Simulation summary

ordered AlP₀.₅As₀.₅ in No. 26, +0.5% strain applied along the [100] axis | mBEEF | volume: 21.6 Å³ per atom
Al₄Ta in No. 166 | MS1 | volume: 16.7 Å³ per atom
CuSn2GaO4 in C2/m, +2% uniaxial strain along [001] | DFT-HSE06 | volume: 14.6 Å³ per atom
MgNOSc in No. 123, +1.2% strain applied along the [001] axis | WC | volume: 10.7 Å³ per atom
MgS in No. 160 | DFT-HSE06 | volume: 22.7 Å³ per atom; vs lab value: MgS (Fm-3m): volume = 17.61 Å³/atom (diffraction)
As₂BIn₄PSb₂ in No. 8, -1.6% biaxial strain parallel to (001) | r2SCAN+D3(BJ)-ATM | volume: 26.0 Å³ per atom
Mg₂O₆TiZr in No. 12 | DFT-HSE06 | volume: 10.9 Å³ per atom
Al₃PtRhRu in No. 38 | r2SCAN+SOC | volume: 14.1 Å³ per atom
Al₂As₂GaP in No. 8 | PET-OMat-S (machine-learned potential) | volume: 22.6 Å³ per atom
LaRuSi in No. 129 | PET-OMAD-S (machine-learned potential) | volume: 20.9 Å³ per atom; vs lab value: volume = 20.92 Å³/atom (diffraction)
MgPbYZn₂ in No. 119 | DFT-HSE06 | volume: 21.9 Å³ per atom
CoPt₈ in No. 139, -0.75% biaxial strain parallel to (001) | DFT-PBEsol | volume: 14.5 Å³ per atom
chalcopyrite MgP₂Si | DFT (LDA) | volume: 20.3 Å³ per atom; vs lab value: volume = 20.65 Å³/atom (diffraction)
BeCdS₄Zn₂ in No. 111 | DFT-PBEsol | volume: 19.1 Å³ per atom
Br₄CuIn in No. 82 | DFT-PBEsol | volume: 30.7 Å³ per atom
A15 Nb₃Sn in No. 223 | DFT (LDA) | volume: 17.8 Å³ per atom; vs lab value: volume = 18.33 Å³/atom (diffraction)